Simulation summary

| crystal | symmetry | case | functional | theoretical band gap [eV] | measured |
|---|---|---|---|---|---|
| monoclinic zirconia | - | - | HSE03 | 4.96 | band gap 5.5 eV |
| TaMn2 | P63/mmc | -3% biaxial strain in the (10-10) plane, other dimensions held | DFT-PBEsol | 0.00 | - |